Calculated properties

## hexagonal niobium nitride in P63mc
DFT (PBE) results
average volume per atom: 13 Å³ per atom
measured: NbN (Fm-3m): volume 10.57 Å³/atom (diffraction)

## cubic iridium monosilicide in Pm-3m
DFT (PBE) results
average volume per atom: 14 Å³ per atom
measured: IrSi (Pnma): volume 13.99 Å³/atom (diffraction)

## cubic Al4As3Sb in P-43m, -1.5% uniaxial strain along [001]
DFT (PBE) results
average volume per atom: 25 Å³ per atom

## tetragonal O6PbSrTi2 in P4/mmm, +0.75% biaxial strain in the (001) plane
PET-MAD-S 1.6 (machine-learned potential) results
average volume per atom: 12 Å³ per atom

## trigonal AsGaInP in P3m1, +1% biaxial strain in the (0001) plane
r²SCAN+D3(BJ) results
average volume per atom: 24 Å³ per atom

## monoclinic Ge2HfNiSi2 in C2
PET-OMat-S (machine-learned potential) results
average volume per atom: 16 Å³ per atom

## monoclinic HfIrSi4Ti2 in Pm, -3% biaxial strain in the (001) plane
MACE-MPA-0 (machine-learned potential) results
average volume per atom: 15 Å³ per atom

## cubic iron monosilicide in Pm-3m
DFT (r2SCAN) results
average volume per atom: 10 Å³ per atom

## cubic cesium cadmium chloride
PET-OMat-S (machine-learned potential) results
average volume per atom: 30 Å³ per atom
measured: volume 28.12 Å³/atom (diffraction)

## orthorhombic B4CrSc in Pmmm
MACE-MPA-0 (machine-learned potential) results
average volume per atom: 9 Å³ per atom

## monoclinic Ba2LaNbO6 in C2/m
PET-OMAD-S+D3(BJ) (machine-learned potential) results
average volume per atom: 16 Å³ per atom
measured: volume 15.61 Å³/atom (300 K, diffraction)

## RbAlPBr in Cc, +0.5% biaxial strain in the (100) plane
PBE+D3(BJ) results
average volume per atom: 31 Å³ per atom

## Cd3SeTe2 in P-3m1
DFT (PBEsol) results
average volume per atom: 25 Å³ per atom

## trigonal Ga2SiTe in P3m1, +1% biaxial strain in the (0001) plane
r²SCAN+rVV10 results
average volume per atom: 26 Å³ per atom

## monoclinic AuO3Sc in C2/c
DFT (PBE) results
average volume per atom: 13 Å³ per atom

## orthorhombic AuCuNi4Sn2 in Amm2
DFT-LDA results
remark: doubtful: it relaxed to a cell whose proportions differ from the given one's by over 8%
average volume per atom: 13 Å³ per atom

## Pr2LaMn5Ge in Imma
DFT (PBE) results
average volume per atom: 21 Å³ per atom

## AuAgSn8 in C222
DFT (PBE) results
average volume per atom: 27 Å³ per atom

## tetragonal CaO2OsSe in P4/mmm
DFT (PBE) results
average volume per atom: 17 Å³ per atom

## rhombohedral AsBrLi2Rb2 in R3m
DFT (PBE) results
average volume per atom: 39 Å³ per atom

## trigonal Cu2In in P-3m1
PET-OMAD-S (machine-learned potential) results
average volume per atom: 15 Å³ per atom

## WMo2Si6 in C222, -1% biaxial strain in the (010) plane
PET-OMat-S (machine-learned potential) results
average volume per atom: 13 Å³ per atom

## NaLiNbO2 in P3m1, at 10 GPa
MACE-MPA-0 (machine-learned potential) results
average volume per atom: 12 Å³ per atom

## hexagonal lutetium monoselenide in P63mc
PET-OMAD-S (machine-learned potential) results
average volume per atom: 28 Å³ per atom
measured: LuSe (Fm-3m): volume 21.67 Å³/atom (diffraction)

## monoclinic cadmium metastannate in C2/m, -1% biaxial strain in the (001) plane
DFT (PBE) results
average volume per atom: 14 Å³ per atom

## tetragonal CoNi3Pt2Si6 in P4mm, +0.5% biaxial strain in the (001) plane
DFT (PBEsol) results
average volume per atom: 12 Å³ per atom

## tetragonal Al4CuNbRuTi in P-4m2
PET-OMAD-S (machine-learned potential) results
average volume per atom: 15 Å³ per atom

## A15 AlMo3 in Pm-3n, +1.2% biaxial strain in the (001) plane
PET-OMAD-S (machine-learned potential) results
average volume per atom: 15 Å³ per atom

## trigonal GaIn3S2Se2 in P3m1, -3% biaxial strain in the (0001) plane
PET-MAD-S 1.6+D3(BJ) (machine-learned potential) results
average volume per atom: 25 Å³ per atom

## rhombohedral CSiTi2 in R-3m, +1.5% biaxial strain in the (10-10) plane
DFT (r2SCAN) results
average volume per atom: 13 Å³ per atom

## BaSrW2O8 in I-4, +2.25% biaxial strain in the (001) plane
PET-OMat-S (machine-learned potential) results
average volume per atom: 17 Å³ per atom

## orthorhombic MgO5SiSn in Amm2, +1.6% uniaxial strain along [001]
rigid-ion Morse (force field) results
average volume per atom: 11 Å³ per atom